DFT results

## hexagonal YZnAs (space group P-6m2)
PET-OMat-S (machine-learned potential) results
enthalpy of formation: -0.74 eV atom⁻¹

## chalcostibite copper antimony disulfide, biaxially strained by -0.5% in the (001) plane
DFT (r2SCAN) results
atomic volume: 20.9 Å³/atom
expt.: unstrained CuSbS2 (Pnma): volume 20.70 Å³/atom (diffraction)

## rhombohedral AlGaSnI6 (space group R3), uniaxially strained by -0.5% along [1-100]
HSE06+D3(BJ) results
computed smallest valence-to-conduction band gap at the same k-point: 2.865 eV
strain energy per atom: 0.064 meV per atom
σ (uniaxial, tension positive): -0.108 GPa

## rhombohedral Cu3InSnSe2 (space group R-3m)
DFT (PBEsol) results
stiffness matrix element C33: 123.8 GPa
stiffness matrix element C44: 22.28 GPa
Poisson's ratio (Voigt–Reuss–Hill average): 0.329
speed of sound (longitudinal, polycrystalline): 3.342 km s⁻¹
polycrystalline shear wave velocity: 1.688 km s⁻¹
θD from the mean sound velocity: 213.1 K

## tetragonal antimony (space group P4/mmm)
hybrid DFT (HSE06) results
density of electronic states g(E) within roughly 0.4 eV on either side of the Fermi level: 0.441 states/eV per atom
highest Γ-point phonon frequency of the simulation cell: 89.74 cm^-1

## tetragonal Cd3Zr (space group P4/mmm)
DFT (PBEsol) results
atomic volume: 20.4 Å³/atom
expt.: volume 20.99 Å³/atom (diffraction)

## tetragonal NaCuHgSnSe4 (space group I-4), biaxially strained by +1.2% in the (110) plane
DFT (r2SCAN) results
computed Eg: 0.15 eV

## LaNi2P2 (space group I4/mmm)
hybrid DFT (HSE06) results
atomic volume: 15.1 Å³/atom
expt.: volume 15.47 Å³/atom (diffraction)

## monoclinic In3GaAs2Sb2 (space group C2/m)
DFT (PBEsol) results
lowest q = 0 optical phonon frequency ν_opt (minus sign if imaginary): 50.97 cm^-1

## ZrAgAl (space group P-6m2), -1.5% uniaxial strain along [0001]
BLYP results
atomic volume: 19.7 Å³/atom

## trigonal ScAl2F9 (space group P-3m1)
DFT (r2SCAN) results
atomic volume: 13.1 Å³/atom

## Rh2B3 (space group P63/mmc)
PET-OMat-S (machine-learned potential) results
G_Hill: 77.37 GPa
Hill-averaged Young's modulus: 210.6 GPa
stiffness matrix element C11: 286.8 GPa
stiffness matrix element C12: 206.6 GPa
stiffness matrix element C13: 200.9 GPa
stiffness matrix element C33: 579.5 GPa